Measurements on unstrained CaS (Fm-3m) find a volume of 23.03 Å³/atom (diffraction). Calculations on rock-salt CaS (Fm-3m, no. 225) ((001)-plane biaxial strain: +2.4%) with MACE-MPA-0 (machine-learned potential) yield a volume of 24.4 Å3/atom. Calculations on Pt2Al3 (P-3m1) (+3% biaxial strain in the (0001) plane) with vdW-DF-C09 yield a volume of 16.9 Å3/atom. Calculations on rhombohedral Mg3In2 (R-3m, no. 166) with DFT-PBEsol yield a volume of 23.1 Å3/atom. With DFT-PBEsol, we obtain for Rb3W (Fm-3m) a volume of 40.3 Å3/atom. Calculations on cubic ordered Cd0.75Hg0.25Te (P-43m, no. 215) with PET-OMAD-S (machine-learned potential) yield a volume of 34.4 Å3/atom. Calculations on cubic YCu (Pm-3m, no. 221) with DFT-r2SCAN yield a volume of 20.7 Å3/atom. Calculations on In2AlN3 (P-3m1) with DFT-PBEsol yield a volume of 11.2 Å3/atom. Experimentally, Ti (P63/mmc) has a volume of 17.66 Å³/atom (diffraction). With DFT-PBEsol, we obtain for Ti (P6/mmm) a volume of 16.4 Å3/atom. In the lab, KAuTe (P63/mmc) shows a volume of 30.36 Å³/atom (diffraction). With DFT (LDA), we obtain for hexagonal KAuTe (P63/mmc, no. 194) a volume of 28.9 Å3/atom. Calculations on hexagonal KPbAs (P63/mmc, no. 194) with PET-OMAD-S (machine-learned potential) yield a volume of 34.9 Å3/atom. As measured, Y2C (R-3m) has a volume of 22.71 Å³/atom (diffraction). Calculations on Y2C (R-3m) with DFT-PBE yield a volume of 23.0 Å3/atom. Calculations on 1T-LiTiSe2 (P-3m1) with DFT-r2SCAN yield a volume of 18.4 Å3/atom. When ZnF2 (P42/mnm) is measured, the volume is 11.56 Å³/atom (diffraction). Calculations on rutile ZnF2 (P42/mnm, no. 136) with PET-OMAD-S (machine-learned potential) yield a volume of 11.6 Å3/atom. As measured, LiGaSi (F-43m) has a volume of 18.83 Å³/atom (diffraction). With DFT (LDA), we obtain for LiGaSi (F-43m) a volume of 16.0 Å3/atom. As measured, Ta (Im-3m) at ambient pressure has a volume of 18.01 Å³/atom (diffraction). With DFT-PBE, we obtain for alpha-Ta (at p = 16 GPa) a volume of 17.0 Å3/atom. As measured, unstrained Cs2TiCl6 (Fm-3m) has a volume of 29.64 Å³/atom (diffraction). Calculations on Cs2TiCl6 (Fm-3m) (-0.8% biaxial strain in the (001) plane) with PET-OMAD-S (machine-learned potential) yield a volume of 29.1 Å3/atom. When TiB2 (P6/mmm) is measured, the volume is 8.59 Å³/atom (diffraction). With PBE+SOC, we obtain for hexagonal TiB2 a volume of 8.6 Å3/atom. Calculations on cubic Ni3CdP (Pm-3m, no. 221) with DFT-PBEsol yield a volume of 14.1 Å3/atom. Experimentally, unstrained NaSbF6 (Fm-3m) has a volume of 17.13 Å³/atom (diffraction). Calculations on cubic NaSbF6 (Fm-3m, no. 225) (uniaxial strain ε = +1.5% along [111]) with TPSS yield a volume of 18.9 Å3/atom. Experiment gives CaZn2Sb2 (P-3m1) at ambient pressure a volume of 25.50 Å³/atom (diffraction). With DFT-r2SCAN, we obtain for trigonal CaZn2Sb2 (P-3m1, no. 164) (at p = 3 GPa) a volume of 24.2 Å3/atom. With DFT-PBEsol, we obtain for rhombohedral Al4P3N (R3m, no. 160) a volume of 17.8 Å3/atom. Experimentally, unstrained NbN (P-6m2) has a volume of 10.44 Å³/atom (diffraction). Calculations on WC-type NbN (uniaxial strain ε = -1% along [11-20]) with DFT (LDA) yield a volume of 10.4 Å3/atom. Experiment gives unstrained RuO2 (P42/mnm) a volume of 10.45 Å³/atom (diffraction). Calculations on RuO2 (P42/mnm) (+0.5% uniaxial strain along [001]) with DFT-PBEsol yield a volume of 10.3 Å3/atom. Calculations on rhombohedral BiScAl2N4 (R-3m, no. 166) with PET-OMAD-S (machine-learned potential) yield a volume of 10.9 Å3/atom. In experiments on unstrained SiC (P63mc), the volume is 10.34 Å³/atom (diffraction). Calculations on 2H-SiC (P63mc, no. 186) ((0001)-plane biaxial strain: +1%) with DFT-PBE yield a volume of 10.7 Å3/atom. Calculations on rhombohedral YScIn2N4 (R3m, no. 160) with PET-OMat-S+D3(BJ) (machine-learned potential) yield a volume of 12.7 Å3/atom. Calculations on tetragonal InGa2AlAs4 (P-4m2, no. 115) with SCAN yield a volume of 24.1 Å3/atom. In the lab, Pt3In (Pm-3m) shows a volume of 15.86 Å³/atom (diffraction). With DFT-r2SCAN, we obtain for L12 Pt3In (Pm-3m, no. 221) a volume of 16.2 Å3/atom. Measurements on AlRu (Pm-3m) find a volume of 13.39 Å³/atom (diffraction). Calculations on hexagonal AlRu (P63/mmc, no. 194) with MACE-MPA-0 (machine-learned potential) yield a volume of 14.0 Å3/atom. Measurements on K2SiF6 (Fm-3m) at ambient pressure find a volume of 14.99 Å³/atom (diffraction). With PET-OMAD-S (machine-learned potential), we obtain for cubic K2SiF6 (Fm-3m, no. 225) (at p = 3 GPa) a volume of 13.2 Å3/atom. Experiment gives BaF2 (Fm-3m) at ambient pressure a volume of 19.86 Å³/atom (diffraction). Calculations on cubic BaF2 (Fm-3m) (at 12 GPa) with DFT (LDA) yield a volume of 16.4 Å3/atom. Measurements on VB2 (P6/mmm) find a volume of 7.93 Å³/atom (295 K, diffraction). Calculations on AlB2-type VB2 (P6/mmm) with DFT-PBE yield a volume of 7.8 Å3/atom.